DFT results

Within PBE, monoclinic NaLiAl2O4 [Pc, no. 7] (+1% isotropic strain within the (100) plane) is found to have a theoretical bandgap of 4.0 eV. Within GFN1-xTB (tight binding), hexagonal NbMoS2Se2 [P-6m2, no. 187] (-1.5% isotropic strain within the (0001) plane) is found to have a theoretical bandgap of 0.0 eV. K2MnPI [Ima2] (spins alternating (110) planes) was studied in PBE, where its average volume per atom equals 33 Å³/atom. WZ GaAs was studied in bond-order (force field), where its elastic stiffness c44 equals 37.56 GPa. monoclinic OsIrSe4 [P2/m, no. 10] was studied in LDA, where its theoretical bandgap equals 0.0 eV. MgZn2Te3 [P3m1] (at 2 GPa) was studied in PBE, where its lattice parameter a equals 4.368 angstrom, its c equals 10.79 angstrom, its ρ_calc equals 5.011 g/cm3 and its average distance from each atom to its closest neighbor equals 2.659 angstrom. Within GFN1-xTB (tight binding), trigonal ordered Ge0.75Sn0.25 [P3m1, no. 156] is found to have an average volume per atom of 26 Å³/atom. orthorhombic TiCuAl2 [Imm2, no. 44] (uniaxially strained by +3% along [010]) was studied in PBEsol, where its DOS within ~0.2 eV of EF equals 0.839 states/eV per atom, its Fermi velocity averaged over the Fermi surface equals 3.513 10⁵ m/s, its energy relative to the unstrained structure equals 7.772 meV atom⁻¹ and its axial stress under uniaxial loading (tensile positive) equals 5.565 GPa. Within PET-OMat-S (machine-learned potential), fcc Ti (+3% isotropic strain within the (110) plane) is found to have an average volume per atom of 18 Å³/atom. In the lab, unstrained Ti (P63/mmc) shows a volume of 17.66 Å³/atom (diffraction). Mn3FePt12 [P4/mmm] was studied in PW91, where its DOS within ~0.4 eV of EF equals 0.747 states/eV per atom, its spin polarization around the Fermi energy equals 11.59 % and its largest atomic spin magnetic moment equals 3.721 μB. Within PW91, trigonal LaLuY2O6 [P3m1, no. 156] (-0.75% isotropic strain within the (0001) plane) (remark: doubtful: it includes the strain energy of another functional's geometry) is found to have an energy relative to the unstrained structure of 2.919 meV atom⁻¹. Within MACE-MPA-0 (machine-learned potential), monoclinic Pb3Hg2Se5 [C2/m, no. 12] is found to have a formation energy of -0.3 eV/atom. Na2LiNiO3 [P42/mnm] was studied in PBE+U, where its lattice parameter a equals 8.885 angstrom and its c equals 4.462 angstrom. Within PBEsol, rhombohedral In2O3 [R-3c, no. 167] (at 15 GPa) (remark: doubtful) is found to have a c of 13.90 angstrom. Experiment gives In2O3 (corundum type, R-3c) at ambient pressure a = 5.49, c = 14.52 Å. trigonal ZrSi3O8 [P3, no. 143] (lattice fixed to that of TiSi3O8) was studied in HSE06, where its theoretical smallest direct gap equals 6.873 eV. Within LDA, a sheet of Ga4SeS3 (-1.6% uniaxial strain in its plane, at right angles to a shortest lattice vector) is found to have a me* of 0.29 m_e. Within HSE06@PBE, monoclinic ordered W0.5Mo0.5O3 [P21/m, no. 11] is found to have a theoretical smallest direct gap of 1.774 eV. tetragonal Zn3As2 [P42/nmc, no. 137] was studied in PBE, where its average volume per atom equals 21 Å³/atom. As measured, Zn3As2 (P42/nmc) has a volume of 20.33 Å³/atom (diffraction). Within MACE-MPA-0 (machine-learned potential), hexagonal SiO2 [P6222, no. 180] (+1% isotropic strain within the (10-10) plane) is found to have an energy relative to the unstrained structure of 1.878 meV atom⁻¹ and a ⟨σ∥⟩ (tension positive) of 2.146 GPa. orthorhombic Y3TaO7 [C2221, no. 20] ((001) biaxial strain, ε∥ = +3%, ε⊥ = 0) was studied in PBEsol, where its average distance from each atom to its closest neighbor equals 2.112 angstrom, its shortest Ta–X distance (X in the first shell) equals 1.932 angstrom and its longest Ta bond length in the first coordination shell equals 2.072 angstrom. Within SevenNet-l3i5 (machine-learned potential), cubic VNiP [F-43m, no. 216] (remark: without LO-TO splitting) is found to have a highest Γ-point phonon frequency of 349 cm⁻¹. trigonal LaYO3 [P3m1, no. 156] was studied in GW (G0W0@PBE), where its theoretical smallest direct gap equals 6.177 eV. Within PBEsol, tetragonal Ta2S5 [I4/mmm, no. 139] is found to have an average volume per atom of 33 Å³/atom. Mg3SSe2 [P3m1] was studied in GLLB-SC, where its directional harmonic mean hole mass ⟨1/mh*⟩⁻¹ equals 0.718 m_e.